Computed values

Calculations on rutile germanium dioxide (+1.5% (110) biaxial strain) with DFT (PBE) yield a volume of 10.0 Å³/atom. Measurements on unstrained GeO2 (P42/mnm) find a volume of 9.26 Å³/atom (diffraction).
With PET-OMat-S (machine-learned potential), we obtain for B4C2Ge (R3m, rhombohedral) (under 3 GPa pressure) a volume of 8.4 Å³/atom.
With DFT (PBEsol), we obtain for TiSi2C3 (P3m1, trigonal) a volume of 10.7 Å³/atom.
Calculations on TiRuIrAl (P4mm, tetragonal) with PET-MAD-S 1.6 (machine-learned potential) yield a volume of 14.1 Å³/atom.
Calculations on ordered Ge0.3125Si0.6875 (Pm, monoclinic) (+1% (010) biaxial strain) with DFT (PBE) yield a volume of 21.7 Å³/atom.
With r2SCAN meta-GGA, we obtain for TaNbC2 (P-6) (+2.4% biaxial strain in the (0001) plane) a volume of 12.5 Å³/atom.
Calculations on ordered Cs0.25K0.75Cl (R-3m, rhombohedral) with DFT (PBE) yield a volume of 35.2 Å³/atom.
With DFT (PBEsol), we obtain for ordered In1.5Ga0.5O3 (R3, rhombohedral) (-2.4% (0001) biaxial strain) a volume of 11.6 Å³/atom.
Calculations on La2NiZrO6 (P4/mmm, tetragonal) with SevenNet-l3i5 (machine-learned potential) yield a volume of 13.4 Å³/atom.
Calculations on ScVSi2 (Pmc2_1, orthorhombic) (uniaxial [001] strain of +1.5%) with DFT (PBE) yield a volume of 15.5 Å³/atom.
Calculations on HfMoN2 (P-6m2, hexagonal) with DFT (PBE) yield a volume of 11.0 Å³/atom.
Calculations on VMoZn6 (P4/mmm, tetragonal) (+0.8% (100) biaxial strain) with PET-MAD-S 1.6 (machine-learned potential) yield a volume of 13.8 Å³/atom.